Compound	Space group	Case	lab value	Method	Remark	Room-temperature resistivity [micro-ohm cm]
ordered Ba<sub>0.75</sub>Ca<sub>0.25</sub>	P4/mmm	-	-	DFT-r2SCAN	doubtful	115.4
Nb<sub>3</sub>Ta<sub>2</sub>Mo<sub>2</sub>	R-3m	at the lattice parameters of Nb<sub>3</sub>W<sub>2</sub>Mo<sub>2</sub>	-	DFT-r2SCAN	-	13.4
Nb<sub>4</sub>CN<sub>3</sub>	Pm	-	-	DFT-r2SCAN	-	86.4
VIrGa	I4mm	-	-	DFT-PBEsol	-	34.5
Ti2ReB2	P4/mbm	-	-	DFT-r2SCAN	-	11.4
MnP-type NiSi	Pnma	-1% uniaxial strain along [001]	unstrained NiSi (Pnma): resistivity = 10.5 μΩ cm (298 K)	DFT-r2SCAN	-	8.9
MgCu2-type BaPd<sub>2</sub>	-	-	-	DFT-r2SCAN	doubtful	37.1
strontium digallide	P6/mmm	-	-	DFT-PBEsol	-	31.5
ordered TiTa<sub>0.5</sub>Nb<sub>0.5</sub>Ru<sub>2</sub>	P4/mmm	-	-	DFT-r2SCAN	-	49.3
BaHfAu<sub>2</sub>Ga<sub>2</sub>	P-6m2	-	-	DFT-r2SCAN	-	57.3
HfPd<sub>2</sub>Cu	I4/mmm	-	-	DFT-r2SCAN	-	10.5
ordered Ba<sub>0.5</sub>Ca<sub>0.5</sub>RhGe	P4mm	-	-	DFT-r2SCAN	-	43.8
Pd3Cu	Pm-3m	-	-	DFT-r2SCAN	-	5.7
YIrCoSi<sub>2</sub>	I-4m2	at the lattice parameters of CaIrCoSi<sub>2</sub>	-	DFT-PBEsol	-	18.9
KNi2Se2	I4/mmm	-	resistivity = 350 μΩ cm (polycrystal, 295 K)	DFT-PBEsol	doubtful	107.5
Ga<sub>2</sub>NP	R3m	-	-	DFT-PBEsol	doubtful	55.6